Crystal & Symmetry & System & experiment & Functional & Remark & Result \\
\hline
orthorhombic Au$_2$GePSb & Amm2 & - & - & PBE & - & density of states N(E) averaged over approximately E$_F$ ± 0.2 eV 0.388 states/eV per atom \\
AlSb & Cmcm & - & AlSb (zincblende, F-43m): formation enthalpy = -50.2 kJ/mol (300 K) & PET-OMAD-S (machine-learned potential) & doubtful: it relaxed to a cell whose proportions differ from the given one's by over 8% & E$_{form}$ 0.0 eV per atom \\
monoclinic Al$_2$ScIn$_3$N$_6$ & C2 & - & - & HSE06 & - & calculated band-gap energy 2.8 eV \\
monoclinic Mn$_5$S$_4$Se & Cm & - & - & PBEsol & - & density of states N(E) averaged over approximately E$_F$ ± 0.2 eV 0.620 states/eV per atom; spin polarization P close to the Fermi level -34.65 %; maximum site-projected spin moment 4.192 μ_B \\
rock-salt CdO & - & - & - & PBE+U & - & polycrystalline shear modulus in the Voigt-Reuss-Hill approximation 57.38 GPa; polycrystalline Young's modulus (Hill) 151.4 GPa; elastic stiffness coefficient c$_{11}$ 212.5 GPa; elastic stiffness coefficient c$_{12}$ 100.9 GPa; elastic stiffness coefficient c$_{13}$ 104.3 GPa; elastic stiffness coefficient c$_{33}$ 215.4 GPa \\
rhombohedral NaAgCl$_2$ & R-3m & - & - & PBE & - & volume per atom 23 Å^3/atom \\
monoclinic CuScI$_3$Br & Cm & - & - & PBE+D3(BJ) & - & calculated minimum direct energy gap 0.455 eV \\
WVSeTe3 & P3m1 & - & - & LDA & doubtful: it includes the strain energy of another functional's geometry & E$_{form}$ -0.2 eV per atom \\
V5CN4 & R-3m & - & - & r2SCAN & - & a-axis length 2.907 angstrom; cell parameter along the c axis 35.61 angstrom; ρ 6.171 g/cm3; mean nearest-neighbour distance 2.040 angstrom; min. N–1NN distance 2.041 angstrom; longest N bond length in the first coordination shell 2.109 angstrom \\
trigonal Sn$_2$S$_3$Se & P3m1 & (0001) biaxial strain, ε = +1% & - & GW (G0W0 from LDA) & - & calculated band-gap energy 1.0 eV \\
monoclinic TaZrTe$_4$ & P2/m & - & - & r²SCAN+rVV10 & - & mean bond length between the Zr site and its 6 nearest neighbours 2.879 angstrom \\
tausonite (SrTiO$_3$) & - & +1% axial strain in the [001] direction & SrTiO3 (Pm-3m): electron mass = 1.8 mₑ (roughly, a density-of-states mass, at light doping, below 9 K, from the electronic specific heat, on Nb-doped single crystals) & LDA & - & average electron effective mass 0.55 mₑ \\
trigonal MgCdZn$_2$S$_4$ & P3m1 & - & - & PBEsol & - & volume per atom 21 Å^3/atom \\
cubic Zr$_3$Ag & Pm-3m & (001) biaxial strain, ε = -1% & - & r2SCAN & without LO-TO splitting & highest optical phonon frequency at Γ 192 cm-1 \\
cubic InW$_3$ & Fm-3m & - & - & r2SCAN & - & volume per atom 17 Å^3/atom \\
zinc-blende SnC & F-43m & - & - & PBE & - & volume per atom 16 Å^3/atom \\
SiV$_2$MoO$_{10}$ & - & sheet, uniaxially strained in-plane by +3%, normal to a shortest lattice vector, remaining dimensions unchanged & - & PET-OMat-S (machine-learned potential) & - & E$_{strain}$ 2.787 meV/atom; uniaxial stress (tension positive) 1.162 N/m \\
monoclinic NiAu$_2$AgSn$_4$ & P2/m & - & - & PBEsol & - & volume per atom 21 Å^3/atom \\
Ga2AlAs3 & P3m1 & +3% biaxial strain in the (0001) plane & - & GFN1-xTB (tight binding) & without LO-TO splitting & highest optical phonon frequency at Γ 320 cm-1 \\
ScTaGeO & P-6m2 & - & - & WC & - & density of states N(E) averaged over approximately E$_F$ ± 0.2 eV 0.759 states/eV per atom \\
Co3Ni5B4 & Amm2 & at 6 GPa & - & PBE & - & magnetization M 0.1 μB/atom \\
trigonal HgZnSSe & P3m1 & (11-20) plane strained biaxially by +1%, remaining dimensions unchanged & - & vdW-DF-C09 & - & E$_{strain}$ 2.113 meV/atom; average in-plane stress (tensile positive) 1.370 GPa \\
trigonal Pt$_4$Au$_3$Ag$_2$Sn$_3$ & P-3m1 & - & - & PBEsol & - & density of states N(E) averaged over approximately E$_F$ ± 0.4 eV 0.404 states/eV per atom \\
monoclinic In$_3$BP$_2$As$_2$ & Cm & - & - & PBE & - & volume per atom 24 Å^3/atom \\